DFT results

| formula | space group | system | method | remark | result | experiment |
|---|---|---|---|---|---|---|
| Ni1 Sb2 Ta1 | No. 62 | - | DFT (r2SCAN) | - | theoretical density 10.66 g/cm^3; decomposition energy ΔEd (compound minus competing phases) 170 meV atom⁻¹; cohesion energy 4.52 eV/atom; N(EF) 0.40 per eV per atom | - |
| Nb1 Pd3 | No. 194 | - | DFT (PBEsol) | - | mean atomic volume 15 Å³/atom | Nb1 Pd3 (I4/mmm): volume 15.01 Å³/atom (diffraction) |
| (110)-oriented Cu1 Ge1 Li1 S4 Zn1 surface | No. 82 | - | the study of adsorption in HSE06+D4 (starting from r²SCAN's structures) | - | HSE06-D4 adsorption energy of CO -0.78 eV | - |
| Fe6GaGe | Fm-3m | - | DFT (r2SCAN) | - | shear modulus G 69 GPa; elastic modulus (E) 180 GPa | - |
| F4 Na1 O1 Sb1 | No. 15 | - | hybrid DFT (HSE06) | - | theoretical band-gap energy 5.5 eV | - |
| PtSnTe | Pbca | - | r²SCAN+rVV10 | - | theoretical density 10.39 g/cm^3; cohesion energy 4.60 eV/atom | - |
| Mn3Al3Ge | P4/nmm | - | DFT (r2SCAN) | the magnetic order is undecided | maximum magnetic moment on an individual atom 3.13 μ_B; magnetic polarization J 0.00 T; unsigned degree of spin polarisation at EF 0.00 %; lowest energy among non-FM spin configurations, referenced to FM -26 meV per magnetic atom | - |
| Ba2 O5 P1 Rb1 | No. 140 | - | DFT (r2SCAN) | - | B0 65 GPa | - |
| tetragonal chalcocite (copper(I) sulfide) | - | (101) surface | DFT (r2SCAN) | may be polar | surface energy γ 0.5 J/m2 | - |
| Fe7 N2 | No. 20 | - | DFT (r2SCAN) | - | mean atomic volume 11 Å³/atom | - |
| Al8 Cd8 Mg1 Na6 P16 | No. 1 | - | an optimally tuned hybrid with spin-orbit coupling | - | theoretical band-gap energy 2.4 eV | - |
| C7 Ti8 | No. 2 | - | DFT (r2SCAN) | - | elongation of the Wulff shape 1.01; ECS flatness 1.01; proportion of the equilibrium particle surface occupied by the dominant facet type 33 %; average surface energy of the equilibrium crystal shape 1.97 J/m2; formation energy of a 5-nanometer particle -0.791 eV/atom; sphericity Ψ of the equilibrium particle shape 0.81 | - |
| (0001)-oriented Mg1 N4 Re2 surface | No. 194 | - | DFT (r2SCAN) | - | ionization energy 2.5 eV | - |
| As2 Be1 Si1 | No. 33 | hydrogen at an interstitial site | the study of a defect (r²SCAN, against HSE06's band edges) | - | E_f(defect) at EF = (EV + EC)/2 for the most favorable chemical potentials 2.03 eV | - |
| (0001)-oriented Cu1 N3 Zr2 surface | No. 194 | - | DFT (r2SCAN) | may be polar | surface energy γ 1.7 J/m2 | - |
| Zr4TlB7 | P-6m2 | - | DFT (r2SCAN) | - | net spin moment 0.0 μ_B/atom | - |
| Co2 Cu1 Fe9 | No. 123 | - | DFT (r2SCAN) | - | E_f 0.0 eV/atom | - |
| BaCuBe12 | Fm-3c | - | DFT (r2SCAN) | - | net spin moment 0.0 μ_B/atom | - |
| Ca2 Lu2 O5 | No. 166 | - | r²SCAN+rVV10 | - | mean atomic volume 13 Å³/atom | - |
| gadolinium aluminum garnet (Gd3Al5O12) | - | - | DFT (r2SCAN) | - | theoretical density 5.98 g/cm^3; decomposition energy ΔEd (compound minus competing phases) -8 meV atom⁻¹; cohesion energy 6.72 eV/atom | density 5.95 g/cm³ (garnet) |
| Ir1 Ru2 W1 | No. 123 | - | DFT (r2SCAN) | - | E_f -0.2 eV/atom | - |
| Bi2 Na3 O6 | No. 13 | - | DFT (r2SCAN) | - | B0 59 GPa | - |
| Ca1 O4 Si1 V1 | No. 62 | - | DFT (r2SCAN) | - | mean atomic volume 12 Å³/atom | - |
| Hf2 Pb1 | No. 194 | - | DFT (r2SCAN) | - | B0 112 GPa | - |